DFT results

formula & symmetry & system & theory & remark & result & experiment \\
\hline
CuAgS4O10 & P-1 & - & MACE-MPA-0+D3(BJ) (machine-learned potential) & - & heat of formation -1.13 eV per atom & - \\
Ti6In2O & Fm-3m & - & MS2 & doubtful: the gap is so narrow that the bands may be crossed or inverted & calculated Eg (direct) 0.143 eV & - \\
MgO & F-43m & on the lattice of ZnO & HSE06 & - & calculated E_gap 5.32 eV & unstrained MgO (Fm-3m): band gap = 7.83 eV \\
lead hafnate (PbHfO3) & R3m & biaxially strained by -2.25% in the (0001) plane & HSE06 & - & calculated E_gap 4.13 eV & unstrained PbHfO3 (perovskite, Pbam): band gap = 3.4 eV (optical measurement) \\